Simulation summary

SCAN+rVV10 run on monoclinic Mg2Cd3ZnSe6 in Cm, neutral vacancy on the Mg sublattice (V(Mg)) (site 1 of 2), 36-atom cell (remark: doubtful: the moment doesn't fit the electron count, so bands are partly filled on this k-mesh) finished: calculated widest gap near the Fermi level = 1.523 eV, calculated gap between filled and empty levels = 0.000 eV
HSE06 run on Sr2MgTeO6 in C2/m finished: calculated widest gap near the Fermi level = 4.518 eV, calculated gap between filled and empty levels = 4.518 eV
RS-DDH run on Cs2KIrH6 in Fm-3m, neutral K-on-Cs antisite, 40-atom cell finished: calculated widest gap near the Fermi level = 4.889 eV, calculated gap between filled and empty levels = 4.889 eV
HSE06 run on monoclinic Al6P3As2Sb in Cm finished: calculated widest gap near the Fermi level = 1.538 eV, calculated gap between filled and empty levels = 1.538 eV
PBEsol run on Sr2ZnO3 in Pnma finished: calculated widest gap near the Fermi level = 2.690 eV, calculated gap between filled and empty levels = 2.690 eV
B1WC run on B1 aluminum nitride finished: calculated widest gap near the Fermi level = 6.003 eV, calculated gap between filled and empty levels = 6.003 eV [measured: AlN (wurtzite, P63mc): band gap 6.2 eV (300 K, direct)]
TASK run on rhombohedral BaSrBiSbO6 in R3 finished: calculated widest gap near the Fermi level = 3.049 eV, calculated gap between filled and empty levels = 3.049 eV
HSE06+D3(BJ) run on HfPt3S8 in C2/m finished: calculated widest gap near the Fermi level = 1.498 eV, calculated gap between filled and empty levels = 1.498 eV
BEEF-vdW run on orthorhombic ordered W0.25Mo0.75SeTe in Pmm2, neutral vacancy on the Se sublattice (V(Se)) (next to 2 Mo and 1 W), 24-atom cell finished: calculated widest gap near the Fermi level = 0.255 eV, calculated gap between filled and empty levels = 0.255 eV
evGW0@r2SCAN run on monoclinic ordered In0.25Ga0.25Al0.5N in C2/m, neutral Ga-on-In antisite defect (Ga(In)), 32-atom cell finished: calculated widest gap near the Fermi level = 3.352 eV, calculated gap between filled and empty levels = 3.352 eV
rMS-RPBEl run on K2AgCuTe2 in P-6m2, Ra substituting for K, 1 in 8 finished: calculated widest gap near the Fermi level = 0.522 eV, calculated gap between filled and empty levels = 0.000 eV
DD-PBE0 run on rhombohedral ordered Cd0.5Zn1.5SnO4 in R-3m finished: calculated widest gap near the Fermi level = 2.288 eV, calculated gap between filled and empty levels = 2.288 eV
r²SCAN run on monoclinic Sr2SnO2S2 in C2/m, Se dopant on a S site (Se(S)), 1 in 8 finished: calculated widest gap near the Fermi level = 2.765 eV, calculated gap between filled and empty levels = 2.765 eV
HSE06 run on monoclinic HgCoC4N4S4 in C2 finished: calculated widest gap near the Fermi level = 3.399 eV, calculated gap between filled and empty levels = 3.399 eV, largest spin moment on one atom = 2.662 μB
HSE06 run on tetragonal Pb6SSe3Te2 in P4mm, neutral S-on-Se antisite defect (S(Se)) (site 3 of 3), 24-atom cell finished: calculated widest gap near the Fermi level = 0.904 eV, calculated gap between filled and empty levels = 0.904 eV
HISS run on monoclinic BaTiAs2O8 in C2/m, Si dopant on an As site (Si(As)), 1 in 8 (remark: doubtful) finished: calculated widest gap near the Fermi level = 3.481 eV
DD-RSH-CAM run on monoclinic Ba2SrB2O6 in C2/m, neutral Sr-on-Ba antisite defect (Sr(Ba)), 33-atom cell finished: calculated widest gap near the Fermi level = 7.224 eV, calculated gap between filled and empty levels = 7.224 eV
SCAN+rVV10 run on demicheleite-(Cl) (BiSCl) in Pnma, Mg substituting for Bi, 12.5% Mg finished: calculated widest gap near the Fermi level = 1.781 eV, calculated gap between filled and empty levels = 0.000 eV [measured: undoped BiSCl (SbSI type, Pnma): band gap 1.89 eV]
DD-r2SCANH run on hexagonal BaAlBO3F2 in P63/m, neutral vacancy on the B sublattice (V(B)), 48-atom cell (remark: doubtful) finished: calculated widest gap near the Fermi level = 5.568 eV [measured: undoped BaAlBO3F2 (P-62c): optical gap 7.52 eV (UV absorption edge)]
LDA run on orthorhombic Sr3VN3 in Cmcm finished: calculated widest gap near the Fermi level = 0.571 eV, calculated gap between filled and empty levels = 0.571 eV
HSE06 run on tetragonal Rb3PtH5 in P4/mbm, Au dopant on a Pt site (Au(Pt)), 1 in 4 finished: calculated widest gap near the Fermi level = 2.798 eV, calculated gap between filled and empty levels = 0.702 eV, net spin moment of the cell = 1 μB, largest spin moment on one atom = 0.026 μB
HSE06 run on rhombohedral KBa2TlI6 in R3, neutral vacancy on the I sublattice (V(I)) (site 1 of 2), 30-atom cell finished: calculated widest gap near the Fermi level = 3.027 eV, calculated gap between filled and empty levels = 0.976 eV, net spin moment of the cell = 1 μB, largest spin moment on one atom = 0.231 μB
HSE06 run on thortveitite-type indium disilicate, W dopant on a Si site (W(Si)), 1 in 6 finished: calculated widest gap near the Fermi level = 3.567 eV, calculated gap between filled and empty levels = 0.298 eV, net spin moment of the cell = 2 μB, largest spin moment on one atom = 1.422 μB
HSE06 run on ilmenite-type calcium stannate, K dopant on a Ca site (K(Ca)), 1 in 6 finished: calculated widest gap near the Fermi level = 3.693 eV, calculated gap between filled and empty levels = 0.298 eV, net spin moment of the cell = 1 μB, largest spin moment on one atom = 0.320 μB [measured: undoped CaSnO3 (R-3): band gap 4.4 eV (powder, optical absorption)]
DD-RSH-CAM run on stannite copper zinc germanium sulfide finished: calculated widest gap near the Fermi level = 2.107 eV, calculated gap between filled and empty levels = 2.107 eV [measured: band gap 2.25 eV (stannite, 300 K, direct)]
LDA run on monoclinic AgGaSe2O8 in C2/m, neutral vacancy on the Ga sublattice (V(Ga)), 48-atom cell finished: calculated widest gap near the Fermi level = 1.505 eV, calculated gap between filled and empty levels = 0.000 eV
r2SCANh run on rhombohedral Cd5HgSSe5 in R3 finished: calculated widest gap near the Fermi level = 1.372 eV, calculated gap between filled and empty levels = 1.372 eV
HSE06 run on tetragonal Zr2TiNi4Sb4 in I-42m finished: calculated widest gap near the Fermi level = 0.707 eV, calculated gap between filled and empty levels = 0.707 eV
PBEsol run on monoclinic ZrTi2N2O3 in C2/m, P dopant on a N site (P(N)) (next to 4 Ti), 1 in 12 (remark: doubtful: the cell isn't fully relaxed) finished: calculated widest gap near the Fermi level = 1.297 eV, calculated gap between filled and empty levels = 1.297 eV
HISS run on trigonal In5GaTeSe5 in P3m1 finished: calculated widest gap near the Fermi level = 1.177 eV, calculated gap between filled and empty levels = 1.177 eV
HSE06 run on monoclinic gadolinium tantalate in P2/c, Ti dopant on a Gd site (Ti(Gd)), 1 in 4 (remark: doubtful) finished: calculated widest gap near the Fermi level = 2.859 eV
LDA run on tetragonal Na2H4BO4Cl in P4/nmm, F dopant on a Cl site (F(Cl)), 1 in 4 finished: calculated widest gap near the Fermi level = 4.398 eV, calculated gap between filled and empty levels = 4.398 eV